tetragonal LaOCl (P4/nmm); HSEsol; mean atomic volume 18.9 Å^3/atom; vs lab value: volume 19.46 Å³/atom (diffraction)
CaZnOS (P63mc), on the r2SCAN structure; evGW0; theoretical energy gap 4.80 eV; vs lab value: band gap 3.7 eV (hexagonal)
Aurivillius-phase Nb2Bi2SrO9 (Cmc2_1); r2SCAN; theoretical minimum direct band gap 2.79 eV; vs lab value: band gap 3.43 eV (powder, UV-visible absorption edge)
YLiF4 (I4_1/a); BEEF-vdW; mean atomic volume 12.6 Å^3/atom; vs lab value: volume 11.93 Å³/atom (diffraction)
Cr23C6 (Fm-3m); HSE06; formation energy per atom 0.19 eV per atom; vs lab value: formation enthalpy -328.44 kJ/mol (298 K)
AgLaSb2 (P4/nmm); vdW-DF2; formation energy per atom -0.64 eV per atom
zinc-blende InSb (F-43m); LDA; aggregate shear modulus 22.3 GPa; polycrystalline Young's modulus E 57.7 GPa; Poisson's ratio (polycrystalline average) 0.293; elastic constant C11 66.0 GPa; elastic constant C12 36.7 GPa; elastic constant C13 36.7 GPa; vs lab value: shear modulus 22.1 GPa (isotropic average of measured elastic constants), Young's modulus 61.9 GPa (zincblende, isotropic polycrystal average), Poisson's ratio 0.298 (isotropic average of measured elastic constants), C11 67.2 GPa (ZnS type, single crystal, adiabatic), C12 36.45 GPa (300 K, ultrasound)
pyrochlore Ti2Y2O7; HSE06; aggregate shear modulus 113 GPa; polycrystalline Young's modulus E 287 GPa; Poisson's ratio (polycrystalline average) 0.269; elastic constant C11 371 GPa; elastic constant C12 125 GPa; elastic constant C13 125 GPa; vs lab value: C11 329.5 GPa (single crystal, resonant ultrasound spectroscopy)
chalcocyanite (CuSO4); B3LYP; theoretical minimum direct band gap 3.68 eV
Sm2Ti2O5S2 (I4/mmm); r2SCAN (remark: 4f levels left out); theoretical energy gap 1.15 eV; vs lab value: band gap 2.0 eV
CdCs2Ge3S8 (P2_12_12_1), r2SCAN+rVV10 optimized structure; CAM-B3LYP; theoretical energy gap 6.16 eV; vs lab value: band gap 3.38 eV (orthorhombic)
Nb3KO8 (Cmcm); PET-OMAD, harmonic, on a structure that the potential relaxed and DFT didn't (remark: without LO-TO splitting); highest optical phonon frequency at Γ 954 1/cm